{"compound": "marcasite iron disulfide", "space_group": "Pnnm", "system": "(001) facet, 8.5 Å thick film", "method": "PET-OMat-S (machine-learned potential)", "γ_surf [J/m^2]": 1.2}
{"compound": "Mg3Cd", "space_group": "P63/mmc", "system": "(10-10) surface, 10.9 Å film", "method": "GGA-PBE", "electronic density of states near the Fermi level (within about 0.2 eV) [states/eV per atom]": 0.347}
{"compound": "titanium disulfide", "space_group": "P3̄m1", "system": "free-standing 2D crystal, N = 2 layers", "method": "LDA (VWN)", "computed E_gap [eV]": 0.0, "measured": "TiS2 (P-3m1): band gap = 1.0 eV (film, 1 layer, ARPES)"}
{"compound": "aluminum arsenide", "system": "(110) facet, 18.2 Å thick film", "method": "PW91", "ionisation energy [eV]": 5.4, "measured": "AlAs (F-43m): ionisation energy = 6 eV"}
{"compound": "SnMoS₄", "space_group": "Cm", "method": "LDA", "electronic density of states near the Fermi level (within about 0.2 eV) [states/eV per atom]": 0.347}
{"compound": "MoReS2Se2", "space_group": "Cm", "system": "sheet, 2 layers", "method": "r²SCAN", "remark": "doubtful", "electron work function [eV]": 4.7}
{"compound": "MgIn₃Pt₄Zn₄", "space_group": "Pmm2", "method": "PET-MAD-S 1.6 (machine-learned potential)", "highest phonon frequency at q = 0 for the cell used in the calculation [1/cm]": 288.6}
{"compound": "delafossite PtCoO₂", "system": "(112̄0) facet, 5.6 Å thick film", "method": "GGA-PBEsol", "γ_surf [J/m^2]": 1.9}
{"compound": "NbSeTe", "space_group": "P3m1", "method": "rev-vdW-DF2", "electronic density of states near the Fermi level (within about 0.4 eV) [states/eV per atom]": 0.778}
{"compound": "RuSbAs", "space_group": "Pmn2₁", "system": "Sb_As⁰ center, -1% biaxial strain in the (010) plane of the ordered structure, 24-atom supercell, referenced to the pure elements", "method": "GGA-PBE", "defect formation energy [eV]": 0.5}
{"compound": "HfZr₂WO₈", "space_group": "P4̄m2", "method": "r2SCAN+D3(BJ)", "average volume per atom [Å³/atom]": 11}
{"compound": "ScInN2", "space_group": "P-3m1", "system": "neutral N vacancy (next to 6 Sc), 36-atom cell, from the pure elements", "method": "GGA-PBEsol", "defect formation energy [eV]": 3.8}
{"compound": "InGa3Al2N6", "space_group": "P3m1", "system": "neutral N vacancy (site 1 of 6), 36-atom cell", "method": "WC", "total spin magnetic moment of the cell [Bohr magnetons]": 0.967, "largest atomic spin magnetic moment [Bohr magnetons]": 0.114}
{"compound": "Zr₅SiSb₃", "space_group": "P6₃/mcm", "method": "LDA", "ΔHf [eV/atom]": -0.9}
{"compound": "FeSbAs", "space_group": "Pmn2₁", "method": "GGA-PBE", "remark": "doubtful", "electronic density of states near the Fermi level (within about 0.2 eV) [states/eV per atom]": 0.404}
{"compound": "graphite (carbon)", "space_group": "P6₃/mmc", "system": "free-standing 2D crystal, N = 3 layers", "method": "LDA", "remark": "doubtful", "electron work function [eV]": 4.5, "measured": "C (P63/mmc): work function = 4.8 eV (film, 7 layers, Kelvin probe force microscopy in ultra-high vacuum)"}
{"compound": "In₄AlP₃As₂", "space_group": "R3m", "method": "PW91", "computed E_gap [eV]": 0.5}
{"compound": "PtPdSi₂", "space_group": "Pmc2₁", "system": "(010) facet, 6.0 Å thick film", "method": "GGA-PBEsol", "computed E_gap [eV]": 0.0}
{"compound": "Fe₃Co₂Pt", "space_group": "P2/m", "system": "(100) facet, 6.3 Å thick film", "method": "GGA-PBE", "γ_surf [J/m^2]": 1.8}
{"compound": "Li₂Si", "space_group": "R3̄m", "system": "Zn_Li center (11-fold site), 1/16 substitution", "method": "GGA-PBEsol", "substitution energy [eV]": 0.4}
{"compound": "BaTeS₂", "space_group": "P4̄2₁m", "method": "GGA-PBE", "remark": "doubtful: the cell and its end members may not have kept one structure", "mixing energy relative to BaTe₃ and BaS₃ in the P4̄21m structure [meV/atom]": -58.75}
{"compound": "bct indium", "system": "(100) facet, 15.4 Å thick film", "method": "LDA", "remark": "doubtful: it includes the strain energy of another functional's geometry", "γ_surf [J/m^2]": 0.6, "measured": "In (I4/mmm): mean surface energy = 0.63 J/m² (generally measured just below the melting point)"}
{"compound": "Ti₄CN", "space_group": "I4̄m2", "system": "O_N center, 1/5 substitution", "method": "GGA-PBEsol", "electronic density of states near the Fermi level (within about 0.4 eV) [states/eV per atom]": 0.564}
{"compound": "HfZrSe₄", "space_group": "C2/m", "system": "free-standing 2D crystal, N = 2 layers", "method": "r2SCAN+D3(BJ)", "energy of cleavage [J/m^2]": 0.4}
{"compound": "Mn₃Ir", "space_group": "P6₃/mmc", "system": "(0001) facet, 4.0 Å thick film", "method": "GGA-PBEsol", "remark": "doubtful", "electronic density of states near the Fermi level (within about 0.2 eV) [states/eV per atom]": 1.107}
{"compound": "cobalt aluminide", "system": "film with its surfaces parallel to the (110) planes, t ≈ 10 Å, outermost Al atoms replaced with Pt", "method": "GGA-PBE", "electronic density of states near the Fermi level (within about 0.2 eV) [states/eV per atom]": 0.923, "spin polarisation in the vicinity of the Fermi level [%]": -45.94, "largest atomic spin magnetic moment [Bohr magnetons]": 1.423}
{"compound": "Y₃AlN₄", "space_group": "P4̄3m", "system": "Fᵢ⁰ center, supercell size: 32 atoms", "method": "r²SCAN", "maximum atomic displacement in the host lattice [Å]": 2.128}
{"compound": "Mg₂AsI", "space_group": "P3m1", "system": "(112̄0) facet, 6.2 Å thick film", "method": "PET-OMat-S (machine-learned potential)", "γ_surf [J/m^2]": 0.5}
{"compound": "BiSbSeTe₂", "system": "free-standing 2D crystal", "method": "WC", "ionisation energy [eV]": 5.2}
{"compound": "CSi₃", "space_group": "P4̄m2", "method": "GGA-PBEsol", "average volume per atom [Å³/atom]": 15}
{"compound": "Pt₄SSe₇", "space_group": "Pm", "system": "As_Se center (site 5 of 5), 7.14% As doping", "method": "LDA", "electronic density of states near the Fermi level (within about 0.4 eV) [states/eV per atom]": 0.240}
{"compound": "spinel cadmium aluminate", "method": "GGA-PBE", "computed E_gap [eV]": 2.8}